Simulation summary

* CaPbSe2 in Cmmm: PET-MAD-S 1.6 (machine-learned potential) volume 28.0 A^3/atom
* FePdPtTa in I-4m2: DFT-LDA density of states within about 0.2 eV of the Fermi energy 1.125 states/eV per atom, average band velocity magnitude at EF 2.523 10⁵ m/s, spin polarization around the Fermi energy -59.87 %, maximum spin magnetic moment on a single atom 1.640 Bohr magnetons
* Ge2S2SeSn in Cm: GGA-PBEsol maximum zone-centre vibrational frequency of the computational cell 249.8 cm⁻¹
* BiPTe in C2/m, at 1 GPa: r²SCAN+D3(BJ) density 7.533 g/cm^3, mean distance to the closest neighbouring atom 2.739 Å, average distance from the P site to its first coordination shell 2.135 Å
* Hg2S3Se3Zn4 in P3m1: GGA-PBEsol hole conductivity effective mass (directional harmonic mean) 0.183 m_0, Voigt–Reuss–Hill shear modulus 23.80 GPa, E_VRH 63.61 GPa, elastic stiffness constant C11 95.34 GPa, elastic stiffness constant C12 50.71 GPa
* Si2W in Fddd: SevenNet-l3i5 (machine-learned potential) (remark: doubtful: it relaxed to a cell whose proportions differ from the given one's by over 8%) maximum zone-centre vibrational frequency of the computational cell 409.1 cm⁻¹
* Cs2AcLaSe2S2 in P2/m: HSE average distance from S to its 3 nearest neighbors 2.980 Å, average distance from Se to its 3 nearest neighbors 3.080 Å
* AgIO3 in R3m: r²SCAN lowest q = 0 optical phonon frequency ν_opt (minus sign if imaginary) -73.70 cm⁻¹, relative permittivity εr (electronic contribution, averaged over directions) 4.065, static refractive index n(0) averaged over directions 2.016, birefringence n∥ − n⊥ relative to the optic axis -0.162
* LiO in C2/m, -3.6% strain along the [010] axis, no transverse cell relaxation: HSE calculated smallest direct gap 5.059 eV [measured: unstrained LiO (P63/mmc): optical gap 3.0 eV (powder, 295 K, UV/Vis diffuse reflectance)]
* B2LaRu2 in Fddd: HSE E_f -0.64 eV atom⁻¹
* TiAu3 in Pm-3m: r²SCAN density 15.13 g/cm^3, mean distance to the closest neighbouring atom 2.915 Å, unit cell dimension a 4.123 Å, average Au-site bond length (12 nearest neighbors) 2.915 Å
* Bi2MgTe4 in R-3m, applied [0001]–[1-100] shear of +1.2%: TASK calculated smallest direct gap 1.522 eV
* As2BaCs4Sb2Sr3 in Fmm2: GGA-PBEsol (remark: doubtful) hole conductivity effective mass (directional harmonic mean) 1.205 m_0
* KPbSb in P6_3mc: LAK volume 40.5 A^3/atom
* In6Si5 in R-3c: HSE (remark: without LO-TO splitting) highest optical phonon frequency at Γ 416 cm⁻¹
* AgAl6 in C2/m: r²SCAN density 3.953 g/cm^3, mean distance to the closest neighbouring atom 2.798 Å, unit cell dimension a 9.307 Å, cell parameter along the b axis 2.905 Å, lattice parameter c 8.415 Å, β angle of the conventional unit cell 94.98 degrees